Calculated properties

| crystal | symmetry | system | functional | remark | result | experimental value |
|---|---|---|---|---|---|---|
| monoclinic Sr₂LaTaAs₄ | #12 | - | LAK | - | computed VBM–CBM gap 0.00 eV | - |
| CuAu-ordered AlGaN₂ | - | - | DFT-PBE | - | electron effective mass m* 0.24 m₀ | - |
| tetragonal NaSn₂ | #139 | - | PW91 | - | DOS within ~0.2 eV of EF 0.484 states/eV per atom; ⟨vF⟩ 8.255 10⁵ m/s | - |
| NaScHf2O6 | I-42m | at 8 GPa | DFT-PBE | - | volume 12.1 Å^3/atom | - |
| corundum-type In₂O₃ | #167 | -0.5% biaxial strain in the (10-10) plane | DFT-PBE | doubtful | mh* (harmonic average over directions) 1.727 m₀ | - |
| monoclinic In₂GaAlN₄ | #7 | +1.6% biaxial strain in the (001) plane | DFT-PBE | - | E(ε) − E(0) 6.912 meV/atom; average in-plane stress (tensile positive) 5.034 GPa | - |
| 2H-SiGe | - | -1.2% biaxial strain in the (11-20) plane | PET-OMAD-S (machine-learned potential) | - | volume 20.9 Å^3/atom | - |
| monoclinic YGa₂N₃ | #15 | on the lattice of YSc2N3 | DFT (r2SCAN) | - | average nearest-neighbor distance 2.158 angstrom; average of the 6 shortest interatomic distances from the Ga site 2.286 angstrom | - |
| hexagonal KNaBeF₄ | #173 | - | MS2 | doubtful: it includes the strain energy of another functional's geometry | formation energy -3.01 eV atom⁻¹ | - |
| hexagonal Mn₂SeTe | #187 | +2.4% biaxial strain in the (0001) plane | TPSS | - | highest spin magnetic moment among all atomic sites 4.131 Bohr magnetons | - |
| TiZr2S6 | - | sheet | DFT-PBE | - | CBM depth below vacuum 5.54 eV | - |
| GaN | - | +2.4% biaxial strain in the (0001) plane | SevenNet-0 (machine-learned potential) | - | volume 12.1 Å^3/atom | unstrained GaN (P63mc): volume 11.52 Å³/atom (diffraction) |
| orthorhombic Pb₂FeNbO₆ | #25 | spins ferromagnetic | DFT-PBEsol | - | volume 12.4 Å^3/atom | - |
| Hf2Zr3O10 | R-3m | - | DFT-PBE | - | volume 11.1 Å^3/atom | - |
| cubic RbCdF₃ | - | - | DFT-PBEsol | - | computed VBM–CBM gap 2.98 eV | - |
| TaMo2N3 | P-6m2 | - | PBE+SOC | - | DOS within ~0.4 eV of EF 0.418 states/eV per atom | - |
| Ti8Si5Ge3 | P2/m | +3% biaxial strain in the (001) plane | PET-MAD-S 1.6 (machine-learned potential) | - | volume 15.5 Å^3/atom | - |
| cubic Ga₄As₃N | #215 | - | DFT (r2SCAN) | doubtful | DOS within ~0.2 eV of EF 0.052 states/eV per atom | - |
| Mn2HgGe | Pmmm | - | DFT-PBE | - | computed VBM–CBM gap 0.00 eV | - |
| tetragonal TaNbC₂ | #123 | +1.5% uniaxial strain along [110], other dimensions held | DFT (r2SCAN) | - | average nearest-neighbor distance 2.237 angstrom; smallest first-neighbour distance of carbon 2.237 angstrom; longest center-to-vertex distance in the C coordination polyhedron 2.271 angstrom | - |
| Mg2ZnO3 | C2/m | - | PBE+D3 | doubtful: it includes the strain energy of another functional's geometry | relative energy vs. Immm ordering 1.081 meV/atom | - |
| Pd3Sn2Sb2 | Cm | - | DFT-PBEsol | - | mean first-shell distance ⟨R⟩ for the Pd site 2.814 angstrom | - |
| monoclinic GaInN₂ | #12 | - | SevenNet-0 (machine-learned potential) | - | volume 11.7 Å^3/atom | - |
| orthorhombic Ga₂TeS | #46 | +1.5% biaxial strain in the (001) plane | PET-OMat-S (machine-learned potential) | - | E(ε) − E(0) 1.093 meV/atom; average in-plane stress (tensile positive) 0.481 GPa | - |
| trigonal InAl₂As₃ | #156 | - | DFT (r2SCAN) | - | mh* (harmonic average over directions) 0.217 m₀; Hill shear modulus 38.56 GPa; modulus of elasticity (Hill average) 97.58 GPa; elastic stiffness coefficient c11 127.2 GPa; elastic stiffness coefficient c12 43.11 GPa | - |
| orthorhombic TiSiO₄ | #65 | -1% biaxial strain in the (001) plane | hybrid DFT (HSE06) | - | computed minimum direct band gap 2.674 eV | - |
| YInP2 | P4/mmm | - | DFT (r2SCAN) | - | DOS within ~0.2 eV of EF 0.326 states/eV per atom; ⟨vF⟩ 5.359 10⁵ m/s | - |
| ZrTiSnS₆ | - | 2D sheet | DFT-PBEsol | - | average nearest-neighbor distance 2.457 angstrom; z_max − z_min of the atomic positions 3.130 angstrom; a-axis lattice constant 3.555 angstrom; unit cell dimension b 18.64 angstrom; average of the 3 shortest interatomic distances from the S site 2.517 angstrom | - |
| L10 CoPt | #123 | - | MEAM (force field) | - | E − E(CsCl-type) -327.8 meV/atom | - |
| tetragonal Hf₂Ta₃Nb₂C₇ | #107 | +1% biaxial strain in the (001) plane | DFT-PBEsol | - | a-axis lattice constant 3.204 angstrom; lattice constant c 31.31 angstrom; ρ_calc 12.09 g/cm^3; average nearest-neighbor distance 2.217 angstrom; smallest first-neighbour distance of hafnium 2.252 angstrom; longest center-to-vertex distance in the Hf coordination polyhedron 2.280 angstrom | - |
| rutile-type TaO₂ | - | - | DFT-PBEsol | - | volume 11.6 Å^3/atom | TaO2 (I41/a): volume 11.31 Å³/atom (diffraction) |
| trigonal Ga₂AlP₃ | #156 | +0.5% biaxial strain in the (11-20) plane | DFT-PBE | - | E(ε) − E(0) 0.495 meV/atom; average in-plane stress (tensile positive) 0.860 GPa | - |